DFT results

* Rb2Mo(O2)4(001) surface (space group P21/c): band alignment in G0W0 (on r2SCAN's bands) (remark: about 0.6 eV more on a face of like energy) ionisation energy by G0W0 6.47 eV, electron affinity by G0W0 at the most stable face 1.96 eV
* tetragonal SiS2 (space group I-42d), (110) surface: band alignment in G0W0 (on r2SCAN's bands) (remark: about 0.6 eV less on a face of like energy) ionisation energy by G0W0 8.60 eV
* HgGa2Te2 (mercury gallium telluride) (space group R-3m), (0001) slab: band alignment in G0W0 (on r2SCAN's bands) ionisation energy by G0W0 5.50 eV, electron affinity by G0W0 4.34 eV, barrier for holes from GaAs by G0W0 at the most stable face -0.24 eV, limiting barrier from GaAs by G0W0 -0.24 eV, barrier for electrons from GaAs by G0W0 at the most stable face -0.17 eV
* chalcopyrite CdGeP2(110) surface (space group I-42d): band alignment in G0W0 (on r2SCAN's bands) ionisation energy by G0W0 5.93 eV, electron affinity by G0W0 at the most stable face 4.21 eV [expt.: CdGeP2 (chalcopyrite, I-42d): electron affinity = 3.98 eV]
* BaSrInNbO6(100) surface (space group F-43m): band alignment in G0W0 (on r2SCAN's bands) ionisation energy by G0W0 6.37 eV, electron affinity by G0W0 at the most stable face 0.72 eV
* Sc2O2S(0001) surface (space group P63/mmc): band alignment in G0W0 (on r2SCAN's bands) (remark: about 0.5 eV more on a face of like energy) ionisation energy by G0W0 6.42 eV, electron affinity by G0W0 at the most stable face 2.55 eV
* Sn2SiS6(011) surface (space group Ibam): band alignment in G0W0 (on r2SCAN's bands) (remark: the crystal distorts in a learned potential) ionisation energy by G0W0 7.58 eV, electron affinity by G0W0 4.38 eV, barrier for holes from rutile TiO2 by G0W0 -0.59 eV, limiting barrier from rutile TiO2 by G0W0 -0.59 eV, barrier for electrons from rutile TiO2 by G0W0 at the most stable face 0.41 eV
* Zn(NO3)2·2H2O(100) surface (space group P21/c): band alignment in G0W0 (on r2SCAN's bands) ionisation energy by G0W0 10.02 eV, electron affinity by G0W0 at the most stable face 2.58 eV
* Al2Ge2O7(11-1) surface (space group C2/c): band alignment in G0W0 (on r2SCAN's bands) ionisation energy by G0W0 10.34 eV, electron affinity by G0W0 at the most stable face 3.26 eV
* 8H-ZnS(11-20) surface: band alignment in G0W0 (on r2SCAN's bands) ionisation energy by G0W0 7.35 eV, electron affinity by G0W0 3.61 eV [expt.: ZnS (phase not stated): ionisation energy = 7.5 eV (photothreshold); ZnS (zincblende, F-43m): electron affinity = 3.9 eV]
* NH4BAsO4F(010) surface (space group Cc): band alignment in G0W0 (on r2SCAN's bands) (remark: a learned potential puts a cut that couldn't be used 0.08 J/m² lower) ionisation energy by G0W0 9.95 eV, electron affinity by G0W0 at the most stable face 1.43 eV
* Sr2Ga2O5 (strontium gallium oxide) (space group Ima2), (110) slab: band alignment in G0W0 (on r2SCAN's bands) (remark: about 2.1 eV more on a face of like energy; the crystal distorts in a learned potential) ionisation energy by G0W0 5.76 eV, electron affinity by G0W0 at the most stable face 1.60 eV
* CsCd(NO3)Cl2(11-20) surface (space group P63/mmc): band alignment in G0W0 (on r2SCAN's bands) ionisation energy by G0W0 9.32 eV, electron affinity by G0W0 1.94 eV
* Zn4TeS3(110) surface (space group P-43m), against: ZnTe: band alignment in G0W0 (on r2SCAN's bands) ionisation energy by G0W0 6.81 eV, electron affinity by G0W0 4.16 eV, barrier for electrons from ZnTe by G0W0 -0.62 eV, barrier for holes from ZnTe by G0W0 0.62 eV, limiting barrier from ZnTe by G0W0 -0.62 eV
* sphalerite-type CdTe(110) surface: band alignment in G0W0 (on r2SCAN's bands) ionisation energy by G0W0 6.29 eV, electron affinity by G0W0 at the most stable face 4.49 eV [expt.: ionisation energy = 5.78 eV ((110) face); CdTe (cubic, F-43m): electron affinity = 4.28 eV]
* AlAsSe3(010) surface (space group Cmc21): band alignment in G0W0 (on r2SCAN's bands) ionisation energy by G0W0 6.09 eV, electron affinity by G0W0 at the most stable face 4.52 eV
* CdZnSe2 (cadmium zinc selenide) (space group P-4m2), (100) slab: band alignment in G0W0 (on r2SCAN's bands) ionisation energy by G0W0 6.75 eV, electron affinity by G0W0 at the most stable face 4.64 eV
* Mg3MoO6 (magnesium molybdenum oxide) (space group R-3), (11-20) slab: band alignment in G0W0 (on r2SCAN's bands) (remark: edges about 0.5 eV higher on a face of like energy) ionisation energy by G0W0 7.79 eV, electron affinity by G0W0 at the most stable face 3.45 eV
* SrY2O4 (space group Pnma), (010) surface, atoms: as cut: G0W0@r2SCAN, with the vacuum from r2SCAN ionisation energy by G0W0 6.00 eV, electron affinity by G0W0 -0.07 eV
* Bi2Sn2S5 (bismuth tin sulfide) (space group Pnma), (100) slab: band alignment in G0W0 (on r2SCAN's bands) ionisation energy by G0W0 5.77 eV, electron affinity by G0W0 at the most stable face 4.38 eV
* pyrite-type MgTe2 (space group Pa-3), (100) surface: band alignment in G0W0 (on r2SCAN's bands) ionisation energy by G0W0 6.12 eV, electron affinity by G0W0 at the most stable face 3.98 eV
* Al2SbP(110) surface (space group I-42d): band alignment in G0W0 (on r2SCAN's bands) ionisation energy by G0W0 6.10 eV, electron affinity by G0W0 4.04 eV, barrier for holes from InP by G0W0 at the most stable face 0.12 eV, limiting barrier from InP by G0W0 0.12 eV, barrier for electrons from InP by G0W0 at the most stable face 0.50 eV
* Bi(N3)3 (space group P-1), (010) surface: band alignment in G0W0 (on r2SCAN's bands) ionisation energy by G0W0 8.21 eV, electron affinity by G0W0 at the most stable face 4.37 eV
* La3AlO6 (space group Cmc21), (010) surface: band alignment in G0W0 (on r2SCAN's bands) ionisation energy by G0W0 6.78 eV, electron affinity by G0W0 -0.09 eV